First-principles data

[DFT (r2SCAN)] chalcopyrite copper gallium diselenide: cell volume per atom = 21.8 Å3/atom [measured: volume 21.76 Å³/atom (293 K, diffraction)]
[r²SCAN+rVV10] monoclinic Mg2ScSbN4 in P2/c: cell volume per atom = 10.9 Å3/atom
[DFT (r2SCAN)] Sr2Sc2O5 in Ima2: cell volume per atom = 14.9 Å3/atom
[r²SCAN+rVV10] hexagonal Hf15Ti4C16As4 in P6_3mc: cell volume per atom = 13.4 Å3/atom
[DFT (r2SCAN)] SiO2 in I41/amd: cell volume per atom = 20.1 Å3/atom [measured: SiO2 (P3221): volume 12.58 Å³/atom (298 K, diffraction)]
[DFT (r2SCAN)] SnSi2Se4S2 in Ibam: cell volume per atom = 31.5 Å3/atom
[r²SCAN+rVV10] InZrTe2 in R-3m: cell volume per atom = 29.0 Å3/atom
[r²SCANh] monoclinic KPbBiTeO6 in P2_1: cell volume per atom = 15.0 Å3/atom